Computed values

- PdSi (Pm-3m, no. 221): DFT-LDA formation energy -0.34 eV/atom [observed: PdSi (Pnma): formation enthalpy = -0.28 eV/atom]
- Mo2S3Se (P3m1, no. 156): PET-OMAD-S+D3(BJ) (machine-learned potential) volume 16.9 Å³/atom
- BiSbSeTe2, atomically thin sheet, uniaxially strained in-plane by +1.6%, normal to a shortest lattice vector: HSE06@PBE (remark: doubtful) electron affinity 4.51 eV
- Sr2ZrTiO6 (Fm-3m), on the lattice of Ba2ZrTiO6: GGA-PBE (remark: doubtful) hole mass (harmonic mean over directions) 1.286 m_e
- FeB-type TiSi: DFT-LDA density of states within about 0.2 eV of the Fermi level 0.317 states/eV per atom
- δ-AuSn, applied [0001]–[11-20] shear of +3%: PET-OMat-S (machine-learned potential) energy relative to the unstrained cell 1.406 meV/atom, shear stress 0.627 GPa
- Hf2TaNbC4 (Imma), Imma order with 62% unlike pairs: PET-MAD-S 1.6 (machine-learned potential) shear modulus (Hill average) 167.5 GPa, Young's modulus (Hill average) 410.9 GPa, highest zone-centre vibration of the computed cell 710.8 cm⁻¹, energy relative to the P2/m order 11.04 meV/atom
- TiSiO4 (P6_3mc, no. 186): rSCAN (remark: doubtful: it includes the strain energy of another functional's geometry) formation energy -3.12 eV/atom
- NiPb3P4 (I-42m, no. 121): MACE-MPA-0 (machine-learned potential) bulk modulus 51 GPa
- rock-salt TiN (Fm-3m), +1% biaxial strain in the (001) plane: DFT-LDA volume 9.3 Å³/atom [observed: unstrained TiN (Fm-3m): volume = 9.51 Å³/atom (diffraction)]
- GaAl2As2Sb (P3m1, no. 156): DFT-LDA lowest optical phonon at the zone centre (negative if imaginary) 48.29 cm⁻¹
- Ti3AlB (Pm-3m), -1.2% uniaxial strain along [110]: SevenNet-0 (machine-learned potential) volume 15.2 Å³/atom
- TaVSe5 (I4mm): optB86b-vdW density of states within about 0.2 eV of the Fermi level 0.667 states/eV per atom, spin polarisation near the Fermi level 4.99 %, largest spin moment on one atom 0.186 μB
- Cd2SeTe (P3m1, no. 156): DFT-LDA shear modulus (Hill average) 14.31 GPa, Young's modulus (Hill average) 39.26 GPa, elastic constant C11 71.13 GPa, elastic constant C12 44.19 GPa, elastic constant C13 36.60 GPa, elastic constant C33 82.06 GPa
- Be5ZnO6 (Cm, no. 8): DFT-LDA volume 7.4 Å³/atom
- Ag4WO4 (I4/mmm, no. 139): DFT-LDA volume 13.3 Å³/atom
- Sn2S3Se (P3m1, no. 156), under biaxial strain of +1% in the (0001) plane, other dimensions fixed: PBE+D3(BJ) calculated smallest direct gap 1.068 eV
- GeSiO4 (P2_1, no. 4), under uniaxial strain of +1% in the [100] direction: GGA-PBE (remark: doubtful) hole mass (harmonic mean over directions) 2.916 m_e
- CuO (Fm-3m, no. 225): GGA-PBEsol bulk modulus 209 GPa
- LiMg14SbO16 (P4/mmm), +0.75% biaxial strain in the (110) plane: GGA-PBEsol lattice constant a 8.568 Å, lattice constant c 4.314 Å, density 3.801 g/cm³, mean distance to the nearest neighbour 2.065 Å, shortest distance from Sb to its first shell of neighbours 2.157 Å, longest distance from Sb to its first shell of neighbours 2.242 Å
- matlockite-type BaFBr (P4/nmm), -1.2% uniaxial strain along [110]: GGA-PBEsol static dielectric constant 9.0
- WMoS2Se2 (Cm, no. 8), under uniaxial strain of +1.2% in the [001] direction: rVV10 calculated smallest direct gap 1.375 eV [observed: WMoS2Se2 (alloy, P63/mmc): optical gap = 1.74 eV (nanostructure, UV-Vis absorbance)]
- WCoSi4 (P4/mmm, no. 123): GGA-PBEsol density of states within about 0.2 eV of the Fermi level 0.279 states/eV per atom
- SiGe2N4 (P21/m), at 8 GPa: PET-OMat-S (machine-learned potential) volume 11.5 Å³/atom
- Ti3Ru2Al3 (Pmm2, no. 25): GGA-PBE density of states within about 0.2 eV of the Fermi level 0.811 states/eV per atom, spin polarisation near the Fermi level -2.95 %, largest spin moment on one atom 0.243 μB
- InGaAl2P4 (R3m, no. 160), under uniaxial strain of +0.75% in the [0001] direction: DFT-LDA calculated band gap 1.08 eV
- nitratine (NaNO3), P = 4 GPa: GGA-PBEsol (remark: without LO-TO splitting) highest zone-center phonon 1443 cm-1 [observed: NaNO3 (R-3c): highest zone-centre phonon = 1384 cm⁻¹ (powder, film, micro-Raman)]
- InGa3N3Sb (P3m1), -2.4% biaxial strain in the (0001) plane, other dimensions held: DFT-LDA density of states within about 0.2 eV of the Fermi level 0.117 states/eV per atom, energy relative to the unstrained cell 19.38 meV/atom, mean in-plane stress, positive in tension -9.039 GPa
- PbCdTe2 (R-3m, no. 166): DFT-LDA formation energy -0.30 eV/atom
- Hf2ZrSSe5 (P3m1, no. 156), (0001) biaxial strain, ε = -0.8%: vdW-DF-C09 calculated band gap 0.24 eV
- glaserite-type K3NaSe2O8 (P-3m1), +3% uniaxial strain along [1-100]: GGA-PBEsol (remark: without LO-TO splitting) highest zone-center phonon 902 cm-1
- HfVO4 (P-4m2, no. 115): revTPSS (remark: doubtful: it includes the strain energy of another functional's geometry) formation energy -2.76 eV/atom